Simulation summary

LDA predicts that α-strontium metasilicate (#15) has a calculated largest gap near EF of 4.529 eV and a calculated energy gap between occupied and unoccupied states of 4.529 eV.
r2SCAN predicts that cesium hexafluoroplatinate(IV) (#225) has a calculated largest gap near EF of 3.196 eV and a calculated energy gap between occupied and unoccupied states of 3.196 eV.
HSE06 gives the neutral H vacancy (V_H) in HIOSr (#12) (supercell size: 32 atoms) a calculated largest gap near EF of 2.562 eV, a calculated energy gap between occupied and unoccupied states of 2.466 eV, a total magnetization of the cell of 1 Bohr magnetons and a maximum site-projected spin moment of 0.695 Bohr magnetons.
HSE12 predicts that a substitutional Br impurity at the Cl site (Br_Cl) (4-fold site) in BeCl3Rb (#12) (1 in every 18 substituted) has a calculated largest gap near EF of 6.958 eV and a calculated energy gap between occupied and unoccupied states of 6.958 eV.
OFR2 predicts that a substitutional Pb impurity at the Hg site (Pb_Hg) in wurtzite-stannite Cu2HgS4Si (1 in every 4 substituted) has a calculated largest gap near EF of 0.687 eV and a calculated energy gap between occupied and unoccupied states of 0.687 eV.
HSE06 predicts that Cd2SeTe5Zn4 (#156) has a calculated largest gap near EF of 1.270 eV and a calculated energy gap between occupied and unoccupied states of 1.270 eV.
PBEsol predicts that As substituting for Te (site 4 of 8) in Mg3Cd5Te8 (Pm) (1 in 16) has a calculated largest gap near EF of 1.078 eV and a calculated energy gap between occupied and unoccupied states of 0.000 eV.
HSE06 gives PdRb2Se2 (#71) a calculated largest gap near EF of 1.812 eV and a calculated energy gap between occupied and unoccupied states of 1.812 eV.
HSE06 gives a neutral Ge antisite on the S site (Ge_S) (site 4 of 4) in GeKLaS4 (#4) (supercell size: 28 atoms) (remark: doubtful) a calculated largest gap near EF of 1.550 eV. In experiments on undoped GeKLaS4 (P21), the band gap is 3.34 eV.
r2SCAN gives a neutral Te vacancy in Na3TeH (Pm-3m) (40-atom cell) a calculated largest gap near EF of 1.553 eV and a calculated energy gap between occupied and unoccupied states of 0.766 eV.
HISS gives a substitutional Cu impurity at the Zn site (Cu_Zn) in Cl3LiZn (#36) (1 in every 6 substituted) a calculated largest gap near EF of 3.269 eV, a calculated energy gap between occupied and unoccupied states of 3.265 eV, a total magnetization of the cell of 1 Bohr magnetons and a maximum site-projected spin moment of 0.748 Bohr magnetons.
HISS predicts that a neutral Mo interstitial (Mo_i) in K2MoO3S (#12) (supercell size: 28 atoms) has a calculated largest gap near EF of 1.871 eV, a calculated energy gap between occupied and unoccupied states of 0.697 eV, a total magnetization of the cell of 2 Bohr magnetons and a maximum site-projected spin moment of 1.349 Bohr magnetons.
HSE06 gives a substitutional vanadium impurity at the Ti site in a sheet of I2S2Ti (1 in every 8 substituted) a calculated largest gap near EF of 1.798 eV, a calculated energy gap between occupied and unoccupied states of 1.798 eV, a total magnetization of the cell of 1 Bohr magnetons and a maximum site-projected spin moment of 1.421 Bohr magnetons.
HSE06 predicts that UH2O4 (Cmce) has a calculated largest gap near EF of 3.811 eV and a calculated energy gap between occupied and unoccupied states of 3.811 eV.
DD-PBE0 gives Bi substituting for Li in LiLa2FeO6 (R-3) (1 in 4) (remark: not the ground state; doubtful) a calculated largest gap near EF of 1.626 eV.
HSE06+D3(BJ) predicts that a substitutional Br impurity at the S site (Br_S) (site 1 of 2) in ordered Hf0.75Zr0.25S0.5Se1.5 (#156) (1 in every 8 substituted) (remark: doubtful: the run may have ended in a false, metastable or unconverged electronic or spin state) has a calculated largest gap near EF of 0.578 eV, a calculated energy gap between occupied and unoccupied states of 0.000 eV, a total magnetization of the cell of 0.500 Bohr magnetons and a maximum site-projected spin moment of 0.050 Bohr magnetons.
HSE06 predicts that a substitutional Au impurity at the Be site (Au_Be) in B3 beryllium sulphide (1 in every 16 substituted) has a calculated largest gap near EF of 3.539 eV and a calculated energy gap between occupied and unoccupied states of 0.000 eV. As measured, undoped BeS (F-43m) has a band gap of 5.5 eV.
HSE06 predicts that a neutral P vacancy (site 5 of 5) in GaAl5P5As (P3m1) (48-atom cell) (remark: doubtful) has a calculated largest gap near EF of 0.520 eV, a total magnetization of the cell of 0.500 Bohr magnetons and a maximum site-projected spin moment of 0.037 Bohr magnetons.
PBEsol predicts that Ag3KNa2P2 (#166) has a calculated largest gap near EF of 0.513 eV and a calculated energy gap between occupied and unoccupied states of 0.513 eV.
HSE06 gives CsRbLi2Br4 (Amm2) a calculated largest gap near EF of 5.550 eV and a calculated energy gap between occupied and unoccupied states of 5.550 eV.
LDA predicts that a neutral Cd antisite on the Mg site (Cd_Mg) in ordered Mg0.25Cd0.5Zn0.25O (#10) (supercell size: 32 atoms) has a calculated largest gap near EF of 0.351 eV and a calculated energy gap between occupied and unoccupied states of 0.351 eV.
HSE06 gives LaO6Y3 (#146) a calculated largest gap near EF of 5.784 eV and a calculated energy gap between occupied and unoccupied states of 5.784 eV.
optB88-vdW predicts that a substitutional Al impurity at the Mg site (Al_Mg) in ordered Mg0.5Cd0.5Se0.5Te0.5 (#24) (25% Al-doped) has a calculated largest gap near EF of 0.703 eV and a calculated energy gap between occupied and unoccupied states of 0.000 eV.
r2SCAN+rVV10 gives a substitutional Ge impurity at the B site (Ge_B) (site 1 of 2) in AlBGaP3 (#156) (1 in every 6 substituted) a calculated largest gap near EF of 0.260 eV and a calculated energy gap between occupied and unoccupied states of 0.000 eV.
HISS predicts that AcFeO6Pb2 (#146) has a calculated largest gap near EF of 2.447 eV, a calculated energy gap between occupied and unoccupied states of 2.447 eV and a maximum site-projected spin moment of 4.235 Bohr magnetons.
r2SCAN gives a substitutional Zn impurity at the Cr site (Zn_Cr) in Cr2MgTe4 (#141) (1 in every 8 substituted) (remark: doubtful: the moment doesn't fit the electron count, so bands are partly filled on this k-mesh) a calculated largest gap near EF of 0.248 eV and a calculated energy gap between occupied and unoccupied states of 0.000 eV.
r2SCAN predicts that a neutral B interstitial (B_i) in As5BGa4 (#82) (supercell size: 40 atoms) has a calculated largest gap near EF of 1.138 eV and a calculated energy gap between occupied and unoccupied states of 0.000 eV.
HSE06 predicts that a substitutional Ga impurity at the In site (Ga_In) in a sheet of indium monosulfide (1 in every 18 substituted) has a calculated largest gap near EF of 2.577 eV and a calculated energy gap between occupied and unoccupied states of 2.577 eV.
HLE17 gives a substitutional Hf impurity at the Sr site (Hf_Sr) in strontium stannate (#74) (1 in every 8 substituted) a calculated largest gap near EF of 1.800 eV and a calculated energy gap between occupied and unoccupied states of 0.000 eV. In experiments on SrSnO3 (Pnma), the optical gap is 3.88 eV (298 K, direct allowed, undoped sample, UV-visible absorption).
PBEsol gives a substitutional In impurity at the Al site (In_Al) in beta-silver aluminum oxide (1 in every 8 substituted) a calculated largest gap near EF of 0.509 eV and a calculated energy gap between occupied and unoccupied states of 0.509 eV. Measurements on undoped AgAlO2 (Pna21) find a band gap of 2.83 eV.
revPBE0 predicts that ordered In0.6Ga0.4N (#8) has a calculated largest gap near EF of 1.760 eV and a calculated energy gap between occupied and unoccupied states of 1.760 eV.
HSE06 gives the neutral Ba vacancy (V_Ba) in monoclinic Ba2CuO7Si2 (supercell size: 24 atoms) a calculated largest gap near EF of 3.924 eV, a calculated energy gap between occupied and unoccupied states of 1.364 eV, a total magnetization of the cell of 0.000 Bohr magnetons and a maximum site-projected spin moment of 0.000 Bohr magnetons.